Computed values

Q: What does PBE give for HfTi$_{5}$N$_{6}$ (P-1, No. 2) (remark: doubtful: it relaxed to a cell whose proportions differ from the given one's by over 8%)?
A: The E$_{f}$ is -1.69 eV per atom.

Q: What does rev-vdW-DF2 give for SiC (carborundum) (P-6m2, No. 187) (starting from the P-6m2 structure)?
A: The compression modulus is 94 GPa.
In the lab, SiC (zinc blende (3C, beta), F-43m) shows a bulk modulus of 225 GPa (quoted earlier experiment).

Q: What does WC give for a sheet of GaAsP2 (+1.5% uniaxial strain along a shortest lattice vector)?
A: The strain energy is 1.562 meV per atom and the uniaxial stress as force per unit width (positive for tension) is 1.059 N/m.

Task: estimate the PBE+D3(BJ) result for BiSb$_{3}$Te$_{6}$ (Cm, No. 8) (+2% equibiaxial strain in (001)).
Answer: volume 31.7 Å³ per atom

Task: estimate the PBEsol result for ordered PbSe$_{0.5}$S$_{0.5}$ (P4/mmm, No. 123).
Answer: a-axis length 4.245 Å, cell parameter along the c axis 5.999 Å, theoretical density 8.071 g/cm³ and avg. NN distance r$_{NN}$ 2.999 Å

Q: What does MEAM (force field) give for MnFeCo3Ni3 (P4mm) (+2% uniaxial strain along [110], other dimensions held)?
A: The strain energy is 4.094 meV per atom and the uniaxial tensile stress (negative in compression) is 5.675 GPa.

Task: estimate the CHGNet 0.3.0 (machine-learned potential) result for rock-salt HfC (Fm-3m).
Answer: volume 12.6 Å³ per atom

Q: What does PBEsol give for ordered PtPdGe$_{0.5}$Si$_{1.5}$ (Pm, No. 6) (strained +4.5% in shear between [100] and [010])?
A: The N(E) within ~0.2 eV of E$_{F}$ is 0.250 states/eV per atom, the strain energy is 7.319 meV per atom and the stress in shear is 3.465 GPa.

Q: What does PBEsol give for La$_{2}$Pt$_{3}$Pd$_{3}$ (P-4m2, No. 115) (+2% equibiaxial strain in (100))?
A: The strain energy is 7.629 meV per atom and the average in-plane stress (σ$_{xx}$ + σ$_{yy}$)/2 (tensile > 0) is 3.207 GPa.

Q: What does r2SCAN give for ε-FeSi (P213)?
A: The calculated direct gap E$_{g}$,dir is 0.345 eV.
Experiment gives FeSi (P213) a smallest direct gap of 0.07 eV (cubic FeSi (B20), single crystal, 7 K, spectroscopic ellipsometry).

Task: estimate the PBEsol result for CuSiSb$_{2}$ (P4/mmm, No. 123) (pressurized to 4 GPa).
Answer: N(E) within ~0.2 eV of E$_{F}$ 0.484 states/eV per atom

Task: estimate the WC result for Cu3In (P-3m1) (remark: doubtful).
Answer: N(E) within ~0.2 eV of E$_{F}$ 0.302 states/eV per atom

Q: What does PBEsol give for B$_{3}$N$_{2}$P (Cm, No. 8) (under uniaxial strain of +2.4% in the [010] direction, other dimensions fixed)?
A: The harmonic mean of the directional hole effective masses is 0.539 m₀, the strain energy is 7.767 meV per atom and the uniaxial tensile stress (negative in compression) is 13.47 GPa.

Task: estimate the MACE-MPA-0 (machine-learned potential) result for SnSi2O6 (C2) (+1.2% biaxial strain in the (010) plane).
Answer: volume 15.2 Å³ per atom

Q: What does HSE06@PBE give for ordered Ge$_{2.5}$Si$_{0.5}$N$_{4}$ (I-4, No. 82)?
A: The calculated E$_{g}$ is 3.38 eV.

Q: What does MACE-MPA-0 (machine-learned potential) give for Ta$_{5}$NbC$_{6}$ (P-6, No. 174) (pressurized to 6 GPa)?
A: The volume is 12.0 Å³ per atom.